Q: What does r²SCAN give for CaPb6Sr in P4/mmm?
A: The magnetic moment per atom is 0.00 μB/atom.

Task: estimate the r²SCAN result for Cu6Pd3Pt in P21/m.
Answer: bulk modulus B 179 GPa

Q: What does r²SCAN give for the Ge3LaNi (100) surface in I4mm (NSP calculation)?
A: The specific surface energy is 0.92 J m⁻².

Q: What does r²SCAN give for the Mg2N2Sr (10-11) surface in P-3m1?
A: The E_vac − E_VBM is 3.00 eV.

Task: estimate the r2SCAN+DMFT at 600 K with a fixed double counting, paramagnetic result for Fe3GaSi2 in P212121 (double counting: fixed, bands: r2scan, kelvin: 600).
Answer: PM-state E_gap (DMFT) 0.0 eV, DMFT local moment m_loc on long timescales 0.44 μB and max. local √⟨m_z²⟩ (DMFT) 1.71 μB

Task: estimate the HSE06 result for kusachiite (copper bismuth oxide).
Answer: maximum local magnetic moment 0.71 μB, μ0M 0.00 T and energy by which FM order is favored over the best competing order -4 meV per magnetic atom
As measured, it has an ordered moment of 0.85 μB (for Cu, by neutron diffraction).

Q: What does r²SCAN give for the BaO8P2Si (11-2) surface in C2/m?
A: The E_vac − E_VBM is 7.50 eV.

Q: What does r²SCAN give for NiSi2Ti2 in C2/m?
A: The shear elastic modulus is 79 GPa and the tensile modulus is 206 GPa.

Task: estimate the r2SCAN+rVV10 result for Cd5Te4Se in I-4.
Answer: enthalpy of formation -0.55 eV/atom

Task: estimate the r²SCAN result for ErFeIr in Imma.
Answer: average volume per atom 16.9 Å³/atom

Q: What does r²SCAN give for Ge2Rh2Sm in I4/mmm?
A: The shear elastic modulus is 73 GPa and the tensile modulus is 187 GPa.

Task: estimate the r²SCAN result for the CHfZr (100) surface in C2/m.
Answer: specific surface energy 1.72 J m⁻²

Task: estimate the DFT (HSE06) result for nickel metasilicate (NiSiO3) in C2/c.
Answer: bandgap of the HSE06 calculation used as input to G0W0 4.88 eV

Task: estimate the r2SCAN+rVV10 result for AgSbTe in Pnma.
Answer: calculated density 6.05 g cm⁻³, energy above the lowest-energy combination of other phases 62 meV per atom, cohesive energy 2.82 eV/atom and N(EF) 0.07 per eV per atom

Task: estimate the r²SCAN result for InPt7Si2 in I4/mmm.
Answer: calculated density 16.21 g cm⁻³, energy above the lowest-energy combination of other phases -10 meV per atom, cohesive energy 5.81 eV/atom and N(EF) 0.28 per eV per atom

Q: What does r²SCAN give for MnPt7 in Fm-3m?
A: The bulk modulus B is 249 GPa.

Q: What does r²SCAN give for the (001) surface of MnAl3 in Cmcm?
A: The specific surface energy is 1.26 J m⁻².

Q: What does r²SCAN give for NiPdSi2 in P21/m?
A: The enthalpy of formation is -0.47 eV/atom.

Task: estimate the G0W0 from r2SCAN (with r2SCAN's spin-orbit coupling added) result for bismuth zirconate (Bi2Zr2O7) in Fd-3m.
Answer: computed smallest direct gap from G0W0 with spin-orbit coupling 3.71 eV and computed energy difference between the lowest direct and fundamental quasiparticle gaps (G₀W₀ including spin–orbit coupling) 0.04 eV

Task: estimate the AFQMC on the volume (with the RPA's size correction) result for monoclinic indium germanate.
Answer: B_AFQMC 145.6 GPa, AFQMC equilibrium volume 12.87 Å³/atom and AFQMC volume correction -0.8 %
Experimentally, it has a volume of 12.73 Å³/atom (300 K, diffraction).

Q: What does BEEF-vdW against the same mixture relaxed again give for sodium trititanate (Na2Ti3O7) in P21/m (compare: mixture)?
A: The BEEF-vdW energy relative to the mixture of competing phases is -6 meV per atom.

Task: estimate the r²SCAN result for AuNbS2 in P-6m2.
Answer: calculated density 7.82 g cm⁻³, energy above the lowest-energy combination of other phases -34 meV per atom and N(EF) 0.06 per eV per atom

Q: What does r2SCAN+rVV10 give for strontium peroxide (SrO2) in I4/mmm?
A: The enthalpy of formation is -2.16 eV/atom.
In experiments on SrO2 (I4/mmm), the formation enthalpy is -153.6 kcal/mol (298 K).

Task: estimate the G0W0 from r2SCAN result for orthorhombic strontium zirconate in Pnma (gap: G0W0).
Answer: computed G0W0 direct quasiparticle gap 5.93 eV

Task: estimate the HSE06 result for Mg8O16V5 in P1.
Answer: computed band gap 1.37 eV

Task: estimate the r2SCAN+D4 result for BiGe3LiTe5 in R3m.
Answer: calculated density 6.25 g cm⁻³ and energy above the lowest-energy combination of other phases 45 meV per atom

Q: What does r2SCAN+U give for CuLi2O8W2 in P-1?
A: The average volume per atom is 10.7 Å³/atom.
Measurements on it find a volume of 10.64 Å³/atom (diffraction).

Task: estimate the LDA result for AuGa in Pnma.
Answer: magnetic moment per atom 0.00 μB/atom

Task: estimate the AMSET (on r2SCAN's bands) result for Ca2PbSnTe4 in R-3m (light: sun, lifetime: 1, gap: HSE06, bands: semilocal).
Answer: electron mobility (μe) of the cell's absorber 34.4 cm²/(V s) and hole mobility μp in the solar cell 54.7 cm²/(V s)

Q: What does r²SCAN give for Ag3Te4Zr in Pm?
A: The bulk modulus B is 34 GPa.

Task: estimate the r²SCAN result for the (221) surface of YPt2Zn4 in P42/mnm.
Answer: specific surface energy 1.27 J m⁻²

Q: What does r²SCAN give for K2Sn2O3 in I213?
A: The specific capacity for lithium down to 1.5 V is 0 mAh/g.